DFT results

r2SCAN ΔSCF on r2SCAN+rVV10 geometries predicts that a C atom (bonded to 3 H and Al; C-Al 1.95 Å) of intact adsorbed AlMe3 on bare amorphous InGaZnO4 (coverage 0.86 per nm²) (remark: its lab check passed, but had no case like this; one small patch, and a learned potential made the glass; at best metastable, as a reacted form is lower) has a core-level C 1s binding energy (from the vacuum level of the adsorbate-free surface, calibrated to one measured line) of 288.94 eV.
harmonic transition-state theory on rev-vdW-DF2 gives SiHF(ads) → SiH(ads) + F(ads) on the Ir(211) surface (remark: this method missed its lab check on barriers) a log10 of the forward rate constant in s⁻¹ (200 °C) of 1.9, a log10 of the forward rate constant in s⁻¹ (300 °C) of 3.8, a log10 of the forward rate constant in s⁻¹ (400 °C) of 5.1 and a log10 of the backward rate constant in s⁻¹ (300 °C, per site at unit coverages) of 3.6.
r2SCAN+rVV10 predicts that a 5-layer stack of BN in Ab Bc Ab Ca Ac stacking (anion positions in capital letters, lowest atomic plane first) has a lattice constant (fixed at the lone layer's) of 2.498 Å.
transition-state theory on r2SCAN-D4//PBE0-D3(BJ) gives the gas-phase reaction Rh(Me-amd)(CO)2 + H2 → RhH(CO)2 + HMe-amd (Me-amd: N,N'-dimethylacetamidinato) (remark: not checked against measurements; the saddle lies below the separated products; a lower saddle may have been missed; oxidative addition wasn't searched) a log10 of the rate per molecule in s⁻¹ under 100 Pa of the co-reactant (200 °C) of -4.5, a log10 of the rate per molecule in s⁻¹ under 100 Pa of the co-reactant (300 °C) of -2.8 and a log10 of the rate per molecule in s⁻¹ under 100 Pa of the co-reactant (400 °C) of -1.8.
ωB97X-D3(BJ) predicts that the post-reaction complex of the silylation TaI5 + Si2H6 → Ta(SiH3)I4 + SiH3I in the gas phase (multiplicity = 1) has a Si-I distance (bond that the reaction forms) of 2.44 Å and a Si-I Mayer bond order (bond that the reaction forms) of 1.06.
ωB97M-V//ωB97X-D3(BJ) predicts that gaseous Mo(C2H4) (name: (ethylene)molybdenum) (remark: not checked against measurements) has a vertical ionization energy of 6.78 eV and an adiabatic ionization energy of 6.26 eV.
r2SCAN ΔSCF on HSE06 geometries predicts that an added F atom (bonded to 1 Si at 1.59 Å; 0.7 Å into the amorphous SiO2 from the interface at the Si face (0001) of 4H-SiC) at a Si dangling bond (backed by three C) with added F (charge 0; 0.1 Å into the 4H-SiC from the interface at the Si face (0001) of 4H-SiC) in a stack of 4H-SiC with SiO2 films on its polar faces (remark: atoms' shifts narrowly missed their lab check; one small model of the interface) has a core-level F 1s binding energy (from the valence band maximum of 4H-SiC, calibrated to one measured line) of 684.56 eV.
HSE06 on r2SCAN geometries gives a Ga atom (bonded to 5 O at 1.81 to 2.30 Å) in amorphous ternary oxide containing indium and gallium in a mole ratio of 1 to 5 (non-defective cell, melt-quench realization 1) (remark: such values missed their lab check; a learned potential made the glass) a quadrupole coupling C_Q of ⁷¹Ga of -27.9 MHz.
r2SCAN ΔSCF on r2SCAN+rVV10 geometries predicts that a C atom (bonded to 2 O and C) of intact adsorbed acetic acid on amorphous Al2O3 with 7.2 OH per nm² (coverage 0.90 per nm²) (remark: one small patch, and a learned potential made the glass; the surface is metastable, as it has a lower form; less sure, as electrons probably drifted into a level that the hole pulls down) has a core-level C 1s binding energy (from the vacuum level of the adsorbate-free surface, calibrated to one measured line) of 295.17 eV.
HSE06 predicts that the divacancy in germanium (at the measured lattice, charge -3, spin 1/2, about C1 symmetry, nucleus: Ge with 3 Ge at 2.50 to 2.52 Å, 5.36 Å from the atom with the most spin) (remark: probably depends on the cell's size; sensitive to the k-mesh; the isotropic part lacks core polarization) has a principal ⁷³Ge hyperfine value (smallest in size) of -48.6 MHz, a principal ⁷³Ge hyperfine value (middle in size) of -49.0 MHz and a principal ⁷³Ge hyperfine value (largest in size) of -51.5 MHz.
PBEsol gives wurtzite Al0.75Sc0.25N doped with 12.5% Lu on the cation sites (unstressed, one Al30Sc12Lu6N48 SQS, uniform polarity inversion across the flat-layer hexagonal state) (remark: not checked against measurements) a switching barrier of 65.6 meV per formula unit, an energy of the reversed state relative to the start, with the dopants left in place of 6.8 meV per formula unit and a spontaneous polarization (half the charge switched along c) of 102.1 μC/cm².
ωB97M-V/C-PCM//B3LYP-D4 predicts that the aqueous oxidation of the Ge-Ge bond of GeH(GeH3)2-GeH3 (a cluster model of germanium) by H2O2 (3 further explicit waters, etchant at 1 mol/L, one-step oxidation) (remark: this method missed its lab check) has a Gibbs energy of the reactant complex relative to the separated reactants (25 °C) of 40.8 kJ/mol and a Gibbs energy of the product complex relative to the separated reactants (25 °C) of -303.6 kJ/mol.
HSE06 gives As on Te's site in trigonal Te [P3121] a distance from the As atom to its nearest neighbour, Te (charge -1) of 2.63 Å and a displacement of the As atom from the lattice site (charge -1) of 0.05 Å.
r2SCAN gives an In atom (bonded to 4 O; to 5 O without the defect; 3.70 Å from the defect) at an O vacancy (charge 0; the missing O was bonded to 4 In; nearest metals In at 1.8 Å, In at 2.0 Å, In at 2.6 Å, In at 3.0 Å and In at 3.7 Å) in In2O3 in the amorphous state (remark: not checked against measurements; a learned potential made the glass; it may ionize in a larger cell; with the core hole its sign may differ) an initial-state In 1s binding-energy shift (relative to its element's mean in the defect-free film) of 0.36 eV and an initial-state In 1s binding-energy shift (relative to the same atom without the defect) of 0.23 eV.
ωB97M-V//ωB97X-D3(BJ) gives the gas-phase DEA reaction e⁻ + NiBr → Ni + Br⁻ (remark: not checked against measurements) a thermochemical threshold energy at 0 K of 0.22 eV.
PBEsol on r2SCAN+rVV10 geometries predicts that a shorted capacitor of polar (Pca21) Hf0.5Zr0.5O2 (001) between Ti-ended TiN(111) electrodes (8 cation planes thick, ordered alloy, rock-salt TiN strained to fit the film, abrupt single-domain model, polarization counted from cubic fluorite, with 1/2 F added for each outermost cation at its top interface, polarized away from the top interface) (remark: not checked against measurements; the reference film became distorted at an interface; includes any change in the interface's reconstruction) has an energy change from the stoichiometric interface (relative to F2 at 0 K, uncorrected) of -4.39 eV per F added.
optB88-vdW//rev-vdW-DF2 predicts that TiF on the Si/Ti-terminated C54 TiSi2(131) surface (a < b < c setting) (remark: the same calculation in rev-vdW-DF2 missed its lab check) has a formation energy (against Ti(s), HF(g) and H2(g)) of -2.36 eV.
r2SCAN+rVV10 predicts that Zn/Ge co-substituted wurtzite AlN with cation-site fractions of 4.17% Zn and 4.17% Ge (cell and ions relaxed to zero stress, single Al44Zn2Ge2N48 SQS cell) has a mean Born effective charge of Al (perpendicular to c) of 2.54 e, a mean Born effective charge of Al (along c) of 2.69 e, a mean Born effective charge of Zn (perpendicular to c) of 1.73 e, a mean Born effective charge of Zn (along c) of 1.88 e, a mean Born effective charge of Ge (perpendicular to c) of 2.98 e and a mean Born effective charge of Ge (along c) of 3.21 e.
rev-vdW-DF2 gives AlCpI adsorbed on Al/Sc-terminated Al3Sc(111) (remark: this method missed its lab check) a formation energy (against Al(s), CH4(g), HI(g) and H2(g)) of 3.24 eV.
scalar-relativistic PBE0 gives an isolated pair of neutral Cu and Re atoms (lowest electronic state found, relative to the separate atoms) (remark: not checked against measurements) an interaction energy (0.8 Å apart) of 420.5 eV and an interaction energy (0.9 Å apart) of 247.3 eV.
r2SCAN-D4//PBE0-D3(BJ) predicts that the gas-phase reaction ZnMeEt → ZnHMe + C2H4 (remark: not checked against measurements) has an activation enthalpy at 298 K (one step) of 175.3 kJ/mol.
r2SCAN+rVV10 predicts that polar o-Hf0.5Zr0.5O2 with 6.25% of the cations replaced by Lu and 1.56% of the O sites left vacant as compensation ((111) film, 0% biaxial strain, one Hf15Zr15Lu2O63 SQS) has a mean Born effective charge of Lu of 3.86 e, a mean Born effective charge of Hf of 5.21 e, a mean Born effective charge of Zr of 5.30 e and a mean Born effective charge of O of -2.63 e.
r2SCAN predicts that LuAuGe [P63mc] has a lattice constant a of 4.394 Å and a lattice constant c of 7.152 Å. As measured, it has a = 4.378, c = 7.114 Å (diffraction).
LAK on r2SCAN geometries predicts that a Ga atom (bonded to 4 O at 1.82 to 1.88 Å) in amorphous mixed oxide of indium, gallium and zinc in the atomic proportions 3:2:1 (non-defective cell, melt-quench realization 1) (remark: such values missed their lab check; a learned potential made the glass) has a quadrupole coupling C_Q of ⁷¹Ga of -18.9 MHz.
optB88-vdW//rev-vdW-DF2 predicts that loss of one I atom from adsorbed CH3I to the surface, forming CH3* and I*, on Al-terminated Al3Ti(110) (remark: the same calculation in rev-vdW-DF2 missed its lab check) has an activation barrier from the adsorbed reactant of 0.51 eV and an energy of the transition state relative to the gas-phase reactant of 0.04 eV.
transition-state theory on rev-vdW-DF2//r2SCAN+rVV10 predicts that the reaction Ru(acac)2(CO)2 → Ru(acac)(CO)2* + acac* (Ru(acac)2(CO)2 = bis(acetylacetonato)dicarbonylruthenium) on bare W(110) (1.48 nm² cell, gas at 10 Pa) (remark: this method missed its lab check on sticking probabilities; crowded by its periodic images; the adsorbed molecule has a nearly broken bond; the saddle covers only part of the step) has a log10 of the rate constant of the reaction from the adsorbed state in s⁻¹ (250 °C) of 12.7 and a log10 of the forward rate per site in s⁻¹, ignoring the reverse reaction (250 °C) of 4.1.
r2SCAN gives an isolated [110] wire in vacuum, 1.5 nm in diameter, of PtAl [P2_13] (84-atom Al42Pt42 repeat unit) (remark: magnetic here, unlike the bulk, perhaps spuriously; functionals differ widely on its moments) a largest atomic magnetic moment of 0.14 μB, a lowest atomic magnetic moment (negative if opposed to the largest) of -0.01 μB and a net sum of the atomic magnetic moments (per 84-atom cell) of 0.21 μB.
a collision-limit estimate on PBE0-D3(BJ) predicts that the gas-phase reaction LaFCl2 → LaCl2 + F (remark: not checked against measurements) has a log10 of an upper bound on the high-pressure rate constant in s⁻¹ (200 °C) of -55.3, a log10 of an upper bound on the high-pressure rate constant in s⁻¹ (300 °C) of -42.8 and a log10 of an upper bound on the high-pressure rate constant in s⁻¹ (400 °C) of -34.0.
rev-vdW-DF2 predicts that the elementary step CH3C(CH)C(CH2)CH3* + O* → CH3C(CH)C(CH)CH3* + OH* on Ru(10-11) has a C-H distance in the transition state (breaking bond) of 1.41 Å, a H-O distance in the transition state (forming bond) of 1.41 Å, a magnitude of the transition state's imaginary frequency (rigid slab) of 1444 cm-1, a net Bader charge on the adsorbate in the transition state of -1.36 e and a zero-point correction to the forward barrier of -0.17 eV.
TASK on r2SCAN geometries gives the I1 stacking fault on (0001) in InP [P63mc] (repeated every 51 Å) (remark: not checked against measurements; a shift away from the gap comes only from the repetition) a calculated band gap narrowing of 0.008 eV, a valence band edge relative to the perfect crystal's of -0.002 eV and a conduction band edge relative to the perfect crystal's of -0.010 eV.
r2SCAN predicts that an O atom (neighbours Ga at 1.86 Å (which has 4 O), Ga at 1.89 Å (4 O), Ga at 2.20 Å (4 O); 1.62 Å from the defect) at an O vacancy (charge +1; the missing O was bonded to 3 Ga; nearest metals Ga at 1.6 Å, Ga at 1.9 Å, Ga at 2.1 Å, Zn at 3.2 Å and Ga at 3.2 Å) in amorphous ternary oxide containing gallium and zinc in a mole ratio of 2 to 1 (remark: not checked against measurements; a learned potential made the glass; this form is never the stable one in HSE06) has an isotropic ¹⁷O hyperfine coupling of -113 MHz, a principal ¹⁷O hyperfine value (smallest in size) of -98.0 MHz, a principal ¹⁷O hyperfine value (middle in size) of -98.0 MHz and a principal ¹⁷O hyperfine value (largest in size) of -145 MHz.
PBEsol gives Na/In co-substituted wurtzite ZnO with cation-site fractions of 4.17% Na and 4.17% In (zero stress, one Zn44Na2In2O48 special quasirandom structure (SQS), single-domain) (remark: not checked against measurements) an elastic constant C11 of 191 GPa, an elastic constant C12 of 117 GPa, an elastic constant C13 of 104 GPa, an elastic constant C33 of 194 GPa and an elastic constant C44 of 34 GPa.